DFT results

## Zr3AgZn2 (space group P4mm)
DFT-PBEsol results
elastic modulus C33: 137.9 GPa
elastic modulus C44: 59.82 GPa
orientationally averaged unscreened plasma frequency: 3.504 eV
intraband plasma frequency ωp (E ∥ ab): 3.677 eV
c-axis Drude plasma frequency: 3.129 eV
ρ0λ averaged over transport directions: 17.67 10⁻¹⁶ Ω m²

## B1 SrO, +3.6% shear strain between [001] and [110]
sX-LDA results
calculated direct gap Eg,dir: 4.448 eV
strain energy per atom: 4.275 meV per atom
τ_shear: 2.155 GPa
expt.: unstrained SrO (NaCl type, Fm-3m): smallest direct gap = 5.79 eV (single crystal, 2 K, direct gap at X point)

## Pb4MgSe2Te3 (space group R3m)
DFT-r2SCAN results
softest optical mode frequency at q = 0 (negative if unstable): 29.80 cm-1

## Ba2NbO4 (space group I4/mmm)
MACE-MPA-0 (machine-learned potential) results
softest optical mode frequency at q = 0 (negative if unstable): 69.42 cm-1

## HfSiO4 (space group I-4m2)
DD-PBE0 results
calculated bandgap energy: 6.56 eV
expt.: HfSiO4 (amorphous): band gap = 6.0 eV

## ScTi4Cu (space group P4/mmm)
DFT-r2SCAN results
ρ × λ parallel to the c axis: 24.14 10⁻¹⁶ Ω m²

## B2Cl3I3 (space group Pm)
PET-OMat-S+D3(BJ) (machine-learned potential) results
formation energy: -0.78 eV atom⁻¹

## Sc3As2S (space group Immm)
DFT (LDA) results
DOS within ~0.2 eV of EF: 0.288 states/eV per atom

## Ni3Sn4 (space group C2/m), at 10 GPa
DFT-r2SCAN results
unit-cell parameter a: 11.87 Å
lattice constant b: 3.959 Å
c: 5.094 Å
mass per unit volume: 9.378 g/cm^3
mean nearest-neighbour distance: 2.525 Å
shortest bond length from Ni to its first coordination sphere: 2.476 Å
expt.: Ni3Sn4 (C2/m): a = 12.214, b = 4.06, c = 5.219 Å (diffraction, on the paper's own axes); Ni3Sn4 (C2/m) at ambient pressure: density = 8.65 g/cm³ (298 K)

## enargite-type Cu3PS4, -0.8% biaxial strain in the (001) plane
DFT-HSE06 results
calculated bandgap energy: 2.31 eV

## Mo2Nb2CN3 (space group Pmm2), on the lattice of Ta2Nb2CN3
DFT-r2SCAN results
EPC constant λ: 0.248
average distance an electron travels between collisions at 300 K: 9.730 nm

## 2H-BaNiO3 (space group P63/mmc), +2% biaxial strain in the (0001) plane
DFT-PBEsol results
atomic volume: 13.4 Å3/atom
expt.: unstrained BaNiO3 (P63/mmc): volume = 13.20 Å³/atom (diffraction)

## Ga2Al5As5Bi2 (space group R3m)
PET-OMat-S (machine-learned potential) results
Voigt–Reuss–Hill shear modulus: 29.09 GPa
Hill-averaged Young's modulus: 74.08 GPa
elastic modulus C11: 96.71 GPa
elastic modulus C12: 32.70 GPa
elastic modulus C13: 31.76 GPa
elastic modulus C33: 104.0 GPa

## CaIn2GaAl (space group I-4m2)
DFT-PBEsol results
atomic volume: 23.9 Å3/atom

## 2H-TaTe2 (space group P63/mmc)
vdW-DF2 results
formation energy: -0.22 eV atom⁻¹

## InScO3 (space group R3c)
SOGGA results
atomic volume: 12.1 Å3/atom

## TiPtSi (space group P63mc)
LAK results
formation energy: -0.95 eV atom⁻¹

## MgCdTeS (space group Pm)
PET-MAD-S 1.6 (machine-learned potential) results
remark: without LO-TO splitting
ω_max(Γ): 334 cm-1

## CdZn3Se3Te (space group Cm)
r2SCAN+SOC results
mh* (harmonic average over directions): 0.266 m_e

## alpha-GeTe, +2% uniaxial strain along [11-20]
DFT-PBEsol results
atomic volume: 26.4 Å3/atom
expt.: unstrained GeTe (Fm-3m): volume = 27.27 Å³/atom (diffraction)

## Ga4BAs5 (space group R3m)
HISS results
calculated bandgap energy: 0.94 eV

## Ba2CoIn (space group R3m)
BEEF-vdW results
formation energy: 0.02 eV atom⁻¹

## Ca4LaY3Zn4 (space group Cm)
DFT-PBEsol results
remark: doubtful: it relaxed to a cell whose proportions differ from the given one's by over 8%
DOS within ~0.4 eV of EF: 0.955 states/eV per atom
Voigt–Reuss–Hill shear modulus: 22.56 GPa
Hill-averaged Young's modulus: 55.85 GPa
Γ-point frequency of the computational cell's topmost phonon branch: 194.8 cm-1
ΔH_mix relative to CaLaZn (I4mm) and CaYZn (I4mm): 5.725 meV per atom
Poisson's ratio (Voigt–Reuss–Hill average): 0.238

## FrLiMgTeSe (space group C2221)
DFT-r2SCAN results
softest optical mode frequency at q = 0 (negative if unstable): 35.47 cm-1
average electronic part of the relative permittivity: 4.273
long-wavelength refractive index n∞ averaged over polarisation directions: 2.067